DFT results

We ran SG4 on the Ca2Ir2GaAl (001) surface (C2/c) (4.2 Å thick layer) and found that its work function is 2.90 eV.

We ran PET-OMat-S (machine-learned potential) on Si substituting for Al (8-fold site) in Ir5ZnAl4 (P4/mmm) (1 in 16) and found that its substitution energy is 1.20 eV.

When the Pt8Ag (0001) surface (P-31m) (6.8 Å thick layer) is calculated with r2SCAN+SOC, the work function is 5.69 eV.

We ran HSE03 on α-NiMoO4 (C2/m) and found that its calculated widest gap near the Fermi level is 3.716 eV, its calculated gap between filled and empty levels is 3.716 eV and its largest spin moment on one atom is 1.730 μB. Experimentally, NiMoO4 (C2/m) has a band gap of 2.35 eV (monoclinic alpha-NiMoO4, powder, UV-Vis absorption) and an ordered moment of 1.45 μB (for Ni, 1.5 K, neutron powder diffraction).